When rhombohedral LiNbO3 in #161 is calculated with rSCAN, the volume per atom is 10.7 Å³ per atom. When it is measured, the volume is 10.62 Å³/atom (300 K, diffraction).
When ordered CeSn0.5Si0.5O4 in #119 (+1% (110) biaxial strain) is calculated with DFT-PBE, the unit-cell edge length a is 7.165 angstrom, the c lattice constant is 6.721 angstrom, the ρ is 5.344 g/cm^3, the mean nearest-neighbor separation is 1.892 angstrom, the shortest center-to-vertex distance in the Ce coordination polyhedron is 2.222 angstrom and the longest Ce–neighbour distance in the first coordination sphere is 2.412 angstrom.
When BaTiO3 in #6 (+1% (001) biaxial strain) is calculated with GW (G₀W₀@PBE), the calculated minimum direct band gap is 3.557 eV. Experimentally, unstrained BaTiO3 (tetragonal, P4mm) has a smallest direct gap of 3.05 eV (single crystal, 298 K, from k^2 extrapolation, optical absorption edge).
When SrCaTi2O6 in P4/mmm is calculated with DFT-r2SCAN, the volume per atom is 11.7 Å³ per atom.
When V3CN2 in #155 (cell parameters taken from Nb3CN2) is calculated with DFT-PBE, the density of states within about 0.2 eV of the Fermi energy is 0.845 states/eV per atom.
We ran DFT-PBE on ErCoCuB2 in #119 and found that its net spin moment is 0.50 Bohr magnetons per atom.
When M'-YTaO4 in P2/c is calculated with GW (G₀W₀@PBE), the calculated minimum direct band gap is 6.207 eV. As measured, YTaO4 (C2/c) has an optical gap of 5.0 eV (single crystal, absorption edge from Tauc plots of polarized transmittance).
When Al2O3 in #160 (ε_[0001] = +2.4%, uniaxial) is calculated with rSCAN, the calculated E_gap is 4.73 eV. When unstrained Al2O3 (hR10, R-3c) is measured, the band gap is 8.7 eV (ceramic, >99% purity).
When LaAlSi in #109 is calculated with MACE-MPA-0 (machine-learned potential), the formation energy per atom is -0.68 eV atom⁻¹.
When a 2D form of TiCl3 is calculated with DFT (LDA), the workfunction is 5.40 eV.
When Al2AsPO8 in #16 is calculated with PBE+D3(BJ), the longest P–neighbour distance in the first coordination sphere is 1.571 angstrom.
We ran rev-vdW-DF2 on TiSiTe2 in #25 (at a pressure of 4.5 GPa) and found that its longest Te–neighbour distance in the first coordination sphere is 3.012 angstrom and its change in cell volume is -9.015 %.